Computed values

[PBEsol] sodium indium oxide (NaInO₂) (No. 166): formation energy per atom = -1.5 eV/atom
[PBEsol] Nb2TiVS8 (Cm): formation energy per atom = -0.9 eV/atom
[PBE] Re₂SeTe₃ (No. 156) (remark: doubtful: it includes the strain energy of another functional's geometry): formation energy per atom = 0.3 eV/atom
[rev-vdW-DF2] intermetallic Au₂AgIn (No. 25): formation energy per atom = -0.1 eV/atom
[PBE] KAgH₂O₂ (No. 6): formation energy per atom = -0.9 eV/atom
[PET-OMat-S (machine-learned potential)] Ru2Co3Si10 (I4/mmm): formation energy per atom = -0.4 eV/atom
[PBE] hafnium niobium oxide (Hf₃NbO₈) (No. 10) (remark: doubtful): formation energy per atom = -3.2 eV/atom
[r2SCAN] intermetallic CoAg (No. 166) (remark: doubtful: it includes the strain energy of another functional's geometry): formation energy per atom = 0.4 eV/atom
[PBEsol] chromium bromide (CrBr₃), 2D slab: formation energy per atom = -0.9 eV/atom
[PET-OMat-S (machine-learned potential)] AlBP₂ (No. 160): formation energy per atom = -0.2 eV/atom
[PBE] lead manganese zinc oxide (Pb₂MnZnO₄) (No. 123) (remark: not the ground state): formation energy per atom = -1.1 eV/atom
[PBEsol] scandium indium aluminum nitride (ScIn₂Al₂N₅) (No. 12) (remark: doubtful: it includes the strain energy of another functional's geometry): formation energy per atom = -0.7 eV/atom
[PBE+D3(BJ)] bismuth phosphide (BiP) (No. 186): formation energy per atom = 0.3 eV/atom
[PBE] HfTaNb2N4 (P4/mmm) (remark: doubtful: it includes the strain energy of another functional's geometry): formation energy per atom = -1.3 eV/atom
[PET-OMAD-S (machine-learned potential)] In5P2AsSb2 (Cm): formation energy per atom = -0.1 eV/atom
[r²SCAN+D3(BJ)] Zn5SSe2Te2 (R3m): formation energy per atom = -0.7 eV/atom
[PET-MAD-S 1.6+D3(BJ) (machine-learned potential)] Al₄PAs₂Sb (No. 39): formation energy per atom = -0.5 eV/atom
[PBE] BaSrHfPbO₆ (No. 216) (remark: doubtful: it includes the strain energy of another functional's geometry): formation energy per atom = -2.5 eV/atom
[PET-OMAD-S (machine-learned potential)] tantalum niobium nitride (Ta₃Nb₅N₈) (No. 44): formation energy per atom = -1.3 eV/atom
[PET-OMat-S (machine-learned potential)] cadmium mercury zinc telluride (CdHgZn₂Te₄) (No. 82): formation energy per atom = -0.4 eV/atom
[PBEsol] wurtzite GaAs: formation energy per atom = -0.3 eV/atom [observed: GaAs (F-43m): formation enthalpy = -17 kcal/mol (298 K)]
[MACE-MPA-0 (machine-learned potential)] SnSi₇C₈ (No. 156): formation energy per atom = -0.1 eV/atom
[PBE] niobium titanium silicide (NbTi₂Si₆) (No. 21): formation energy per atom = -0.6 eV/atom
[PET-MAD-S 1.6 (machine-learned potential)] SrGa2In2 (Imm2): formation energy per atom = -0.4 eV/atom
[MACE-MPA-0 (machine-learned potential)] Cu3Ge (P-6m2): formation energy per atom = 0.1 eV/atom
[r²SCAN+D3(BJ)] LiCH₃S₃ (No. 33): formation energy per atom = -0.3 eV/atom
[PBE] lutetium cobalt silicide (LuCo₉Si₄) (No. 140): formation energy per atom = -0.5 eV/atom
[SevenNet-0 (machine-learned potential)] lutetium scandium sulfide (Lu₃ScS₄) (No. 221): formation energy per atom = -1.9 eV/atom
[SCAN] SbBP₂ (No. 164) (remark: doubtful: it includes the strain energy of another functional's geometry): formation energy per atom = 0.1 eV/atom
[r2SCAN] YIn2GaO6 (R3): formation energy per atom = -2.4 eV/atom
[MS2] Li₂TaSbO₆ (No. 83): formation energy per atom = -2.2 eV/atom
[PBE+D3] sodium antimonide (NaSb) (No. 194), relaxed from the NiAs structure type: formation energy per atom = 0.2 eV/atom [observed: NaSb (P21/c): formation enthalpy = -66.2 kJ/mol (at 298 K)]